Formula; Space group; Case; Functional; Volume [A^3/atom]; lab value
ZnMgO2; Cmmm; (001) biaxial strain, ε = +0.8%; PBE; 13; -
ZnNiLa2S6; R-3; at 1 GPa; BLYP; 21; -
Mn3LiKO6; C2; at 4 GPa; SevenNet-0 (machine-learned potential); 12; -
LaSb2; Cmce; -; PBE+D3(BJ); 30; -
BiZnF6; R-3; -; PBE; 17; -
Nb2WCN2; I4mm; -; r²SCAN; 11; -
ZrTiO4; P-4m2; -; PBE; 11; -
tetragonal HfO2; -; at 10 GPa; r²SCAN; 10; HfO2 (P21/c) at ambient pressure: volume = 11.53 Å³/atom (diffraction)